{"compound": "Li2TeS3", "space_group": "P21/c, no. 14", "system": "(010) surface plane, 17.0 Å film", "experiment": "bulk Li2TeS3 (P21/c): optical gap 1.95 eV (at an unstated temperature, from the optical absorption spectrum)", "method": "PBEsol", "calculated band gap [eV]": 0.78}
{"compound": "CsScGeBr6", "space_group": "P312, no. 149", "system": "(11-20) surface plane, 10.5 Å film", "method": "SG4", "calculated band gap [eV]": 2.71}
{"compound": "Mg3Zr4", "space_group": "I4/mmm, no. 139", "system": "(001) surface plane, 16.9 Å film", "method": "HSEsol", "calculated band gap [eV]": 0.00}
{"compound": "MnRhAs", "space_group": "P63mc", "system": "(11-20) surface, 4.0 Å film", "method": "HSE06", "calculated band gap [eV]": 0.00}